DFT results

Within r2SCAN, the (110) surface of RuRh2Co (P4/mmm) (5.6 Å film) is found to have a density of states N(E) averaged over approximately E_F ± 0.2 eV of 1.161 states/eV per atom, a degree of spin polarisation around E_F of -8.12 % and a largest single-site spin moment (m_max) of 2.141 μ_B.
As measured, ErTiGe (P4/nmm) has an ordered moment of 8.6 μB (for Er, 2 K, neutron powder diffraction). ErTiGe (P4/nmm, #129) was studied in HSE06, where its density of states N(E) averaged over approximately E_F ± 0.2 eV equals 1.256 states/eV per atom, its degree of spin polarisation around E_F equals -84.71 % and its largest single-site spin moment (m_max) equals 2.509 μ_B.